How well do first-principles methods describe Li2ZnGeS4 (Pc)?

### Volume
| source | value | notes |
|---|---|---|
| r²SCAN | 20.05 Å³/atom | calculated |
| r²SCAN+rVV10 | 19.76 Å³/atom | calculated |
| HSE | 20.22 Å³/atom | calculated |
| lab | 19.84 Å³/atom | 296 K, diffraction |

### Band gap
| source | value | notes |
|---|---|---|
| r²SCAN | 3.18 eV | calculated |
| DD-r²SCANH with spin-orbit coupling | 4.58 eV | calculated |
| r²SCAN+rVV10 | 3.14 eV | calculated |
| an optimally tuned hybrid with spin-orbit coupling | 4.76 eV | calculated |
| HSE | 3.90 eV | calculated |
| lab | 3.49 eV | β, monoclinic |